At the DFT-PBEsol level, monoclinic Ag2CuIn4 in C2/m (3 GPa) shows a V/N of 19.7 Å³ per atom.
According to DFT-PBEsol, hexagonal Ti3Fe in P63/mmc has a V/N of 14.7 Å³ per atom.
According to DFT-PBEsol, tetragonal Ag4Ru5 in I4/mmm has a V/N of 14.8 Å³ per atom.
In the lab, TlInTe2 (I4/mcm) shows a volume of 32.28 Å³/atom (diffraction). According to PET-OMat-S (machine-learned potential), tetragonal TlInTe2 has a V/N of 34.9 Å³ per atom.